hybrid DFT (HSE06) predicts that a (001)-oriented surface of Cs1 F2 Tl1 in C2/m (d_slab = 16.2 Å) has a theoretical band gap of 4.9 eV. DFT (LDA) predicts that Pd5 Se1 Sn1 Te1 in Cmmm has a theoretical band gap of 0.0 eV. DFT (PBEsol) gives Ba1 Ge2 Mg2 in I4/mmm a theoretical band gap of 0.0 eV. SOGGA gives a (010)-oriented slab of Ir1 La2 Mg1 O6 (ca. 8 Å thick) a theoretical band gap of 0.0 eV. DFT (r2SCAN) gives a (001)-oriented surface of Fe1 Pt2 in I4_1/amd (d_slab = 5.7 Å) a theoretical band gap of 0.0 eV. hybrid DFT (HSE06) gives cadmium germanium nitride (CdGeN2) in Pna2_1 a theoretical band gap of 2.3 eV. HISS predicts that Cu13 Pt2 in P-1 has a theoretical band gap of 0.0 eV. hybrid DFT (HSE06) predicts that a (110)-oriented surface of Ir4 Sc3 Ti1 in P4/mmm (d_slab = 8.7 Å) has a theoretical band gap of 0.0 eV. PBEsol+SOC predicts that lead (Pb) in I4_1/amd has a theoretical band gap of 0.0 eV. As measured, Pb (Fm-3m) has a band gap of 0 eV (a metal, no gap). vdW-DF3-opt1 predicts that Cd6 O5 S1 in R3 has a theoretical band gap of 0.0 eV. hybrid DFT (HSE06) predicts that a (0001)-oriented surface of Pd3 Te2 in R32 (d_slab = 10.6 Å) has a theoretical band gap of 0.0 eV. DFT (LDA) predicts that a (010)-oriented surface of As1 P1 Rh1 in P2_1/c (d_slab = 11.8 Å) has a theoretical band gap of 0.0 eV. DFT (PBEsol) gives Fe1 Pd6 Zn5 in C2/m a theoretical band gap of 0.0 eV. BEEF-vdW gives a (110)-oriented surface of Al1 As1 Ga1 Sb1 in Pmc2_1 (d_slab = 14.4 Å) a theoretical band gap of 0.9 eV. hybrid DFT (HSE06) gives a (110)-oriented surface of Mg1 O3 V1 in Cmcm (d_slab = 14.0 Å) a theoretical band gap of 3.5 eV. SCAN0 predicts that Ba1 Cd2 Cs2 S4 in C2/m has a theoretical band gap of 3.7 eV. hybrid DFT (HSE06) gives the (10-11) surface of La6AuAg2 in P-3m1 (8.5 Å film) a theoretical band gap of 0.0 eV. hybrid DFT (HSE06) predicts that the (10-10) surface of K2UF6 in P-62m (5.7 Å film) has a theoretical band gap of 3.5 eV. PBEsol+SOC gives a (100)-oriented surface of Ce1 Co1 Ge3 in I4mm (d_slab = 6.4 Å) a theoretical band gap of 0.0 eV. When bulk Ce1 Co1 Ge3 (I4mm) is measured, the band gap is 0 eV (a metal, no gap). PBEsol+DMFT gives the (100) surface of Rh4CoNi4 in I4/mmm (7.6 Å film) a theoretical band gap of 0.0 eV. hybrid DFT (HSE06) predicts that a (010)-oriented surface of Cd2 Pb1 Se4 Zn1 in Cm (d_slab = 10.6 Å) has a theoretical band gap of 1.8 eV. optB88-vdW gives Au1 Hf2 Rh2 in P4/mbm a theoretical band gap of 0.0 eV. HSE12s gives a (110)-oriented surface of Cr1 H6 K3 in Fm-3m (d_slab = 5.9 Å) a theoretical band gap of 3.8 eV. hybrid DFT (HSE06) gives a (010)-oriented surface of Cd2 Hg3 S1 Te4 in Cm (d_slab = 9.0 Å) a theoretical band gap of 1.7 eV. SOGGA gives AgCu8 in R-3 a theoretical band gap of 0.0 eV. r2SCAN+D3(BJ) predicts that a two-dimensional structure of At2 Cd1 in R-3m (4-layer stack) has a theoretical band gap of 2.0 eV. DFT (PBEsol) gives a (100)-oriented surface of Al1 Ga1 In2 Te4 in I-42m (d_slab = 8.3 Å) a theoretical band gap of 0.3 eV. DFT (PBEsol) predicts that a (010)-oriented surface of Cd1 Mg2 Te3 in Cc (d_slab = 13.7 Å) has a theoretical band gap of 2.0 eV. DFT (PBEsol) gives Ba3 Cu4 Pb1 Te8 in I4mm a theoretical band gap of 0.0 eV. HSE06+D3(BJ) predicts that Cl4 Mg4 Se1 Te1 in C2/m has a theoretical band gap of 2.5 eV. DFT (r2SCAN) predicts that Al5 Co4 Cu1 in P4/mmm has a theoretical band gap of 0.0 eV. hybrid DFT (HSE06) predicts that the (110) surface of CaLa2Zn in P4mm (10.3 Å film) has a theoretical band gap of 0.0 eV.